CsCl-type CsI (space group Pm-3m)
functional: revPBE
mean atomic volume: 56.2 A^3/atom
expt.: volume 47.62 Å³/atom (diffraction)

cerium monosilicide (space group Pnma, no. 62)
functional: DFT-LDA
mean atomic volume: 21.8 A^3/atom
expt.: volume 24.42 Å³/atom (diffraction)